Computed values

Within GGA-PBEsol, cubic MgTe (magnesium telluride) [Fm-3m] is found to have a cell volume per atom of 25.8 Å3/atom. In the lab, MgTe (P63mc) shows a volume of 32.42 Å³/atom (diffraction).
Within PBE+SOC, InBSF4 [F-43m] (remark: doubtful) is found to have an electronic density of states near the Fermi level (within about 0.2 eV) of 0.070 states/eV per atom.
Si7C6Ge [R3m] (at 2 GPa) was studied in DFT-LDA, where its electronic density of states near the Fermi level (within about 0.4 eV) equals 0.128 states/eV per atom.
monoclinic TiNbO4 (titanium niobium oxide) [P21] was studied in GGA-PBE, where its crystal density equals 5.402 g/cm^3, its mean NN distance equals 2.009 Å, its unit-cell parameter a equals 4.979 Å, its lattice constant b equals 4.979 Å, its length of lattice vector c equals 5.186 Å and its β (conventional cell) equals 101.7 degrees.